DFT results

* Ga2Al3P5 (space group C2): PBEsol theoretical direct band gap 1.963 eV
* InGaSe₂ (space group P6̄m2): LDA (VWN) theoretical direct band gap 0.279 eV
* B4N3P (space group Pmm2): r2SCAN+D3(BJ) theoretical direct band gap 1.397 eV
* Ge₂STe (space group Cm), under biaxial strain of -2.25% in the (100) plane: PBE0@PBE (remark: doubtful: the step to a band edge, which was taken from another method's bands, may not hold here) theoretical direct band gap 1.125 eV
* 2H-CuInO₂ (space group P6₃/mmc): GW (G0W0@PBEsol) theoretical direct band gap 1.947 eV
* α-Cs₃Sb₂Cl₉ (space group P321): HSE06@PBE theoretical direct band gap 2.973 eV; vs expt.: Cs3Sb2Cl9 (orthorhombic beta phase, Pnma): optical gap = 2.86 eV (UV-vis absorption)
* WSSe (space group P6̄m2): LDA+SOC theoretical direct band gap 0.698 eV; vs expt.: WSSe (alloy, P63/mmc): optical gap = 1.77 eV (1 layer, micro-photoluminescence peak)
* GeBi₄Te₇ (space group P3̄m1), under biaxial strain of +3% in the (0001) plane: GW (G0W0@PBE) (remark: doubtful: the step to a band edge, which was taken from another method's bands, may not hold here) theoretical direct band gap 0.452 eV; vs expt.: unstrained GeBi4Te7 (P-3m1): band gap = 0.21 eV (powder, temperature dependence of resistivity in the intrinsic region)